Simulation summary

Ta₂MoS₄Se₂ (P3m1) was studied in rev-vdW-DF2, where its cell volume per atom equals 20.3 Å³ per atom.
SnSc2Se2Te2 (Imm2) was studied in r²SCAN, where its cell volume per atom equals 28.4 Å³ per atom.
WAg (Pm-3m) (at 3 GPa) was studied in GGA-PBEsol, where its cell volume per atom equals 15.8 Å³ per atom.
Within GGA-PBEsol, NiIr₅ (Cmmm) (under biaxial strain of +1% in the (001) plane) is found to have a cell volume per atom of 13.7 Å³ per atom.
Within HISS, CaCrF₆ (R3̄) (remark: doubtful: it relaxed to a cell whose proportions differ from the given one's by over 8%) is found to have a cell volume per atom of 16.6 Å³ per atom. In the lab, CaCrF6 (R-3) shows a volume of 14.54 Å³/atom (diffraction).
Within r²SCAN, Cr₃Te₂Se₂ (C2/m) (ferromagnetic) is found to have a cell volume per atom of 22.8 Å³ per atom.
ScInB2O6 (R-3) was studied in r²SCAN, where its cell volume per atom equals 10.2 Å³ per atom.
C15 ZrMo₂ (Fd3̄m) was studied in LAK, where its cell volume per atom equals 19.1 Å³ per atom. In the lab, it shows a volume of 18.15 Å³/atom (diffraction).